Calculated properties

- Pb₅ZnS₃Se₃ [R3]: DFT-PBEsol mean atomic volume 31.2 A^3/atom
- Ta₂CO [P4/mmm]: SevenNet-0 (machine-learned potential) mean atomic volume 11.4 A^3/atom
- La₂Al₂O₂Se₃S [Pmc2₁]: SevenNet-0 (machine-learned potential) mean atomic volume 19.9 A^3/atom
- Cs2Ga2Bi2O [C2/m]: r2SCAN+rVV10 calculated E_gap 0.36 eV
- thallium cobalt trichloride (TlCoCl₃) [P6₃/mmc]: PBEsol+SOC density of states within about 0.2 eV of the Fermi energy 0.865 states/eV per atom, maximum spin magnetic moment on a single atom 2.397 μ_B, magnitude of the largest atomic orbital magnetic moment 0.225 μ_B
- Sc₃O [P6₃22]: DFT-HSE06 (remark: doubtful: it includes the strain energy of another functional's geometry) formation enthalpy -1.50 eV per atom
- SiP [R3m], at 1 GPa: HSE06+D3(BJ) calculated E_gap 0.61 eV [expt.: SiP (Cmc21) at ambient pressure: band gap = 1.71 eV]
- LaRuCuB₂ [I-4m2]: DFT-HSE06 compression modulus 132 GPa
- TiAu₅ [Cmmm]: DFT-r2SCAN longest Ti bond length in the first coordination shell 2.918 angstrom
- Zn₆SeTe₅ [P-4m2]: DFT-r2SCAN directionally averaged hole effective mass (harmonic mean) 0.254 m_0
- NaKS [F-43m]: PET-OMAD-S (machine-learned potential) Hill shear modulus 8.33 GPa, E_VRH 22.33 GPa, second-order elastic constant C11 42.41 GPa, second-order elastic constant C12 13.70 GPa, second-order elastic constant C44 5.70 GPa, VRH Poisson's ratio 0.340
- Al₂ScSn [P4/mmm], on the lattice of Mg2ScSn: SOGGA density of states within about 0.2 eV of the Fermi energy 0.524 states/eV per atom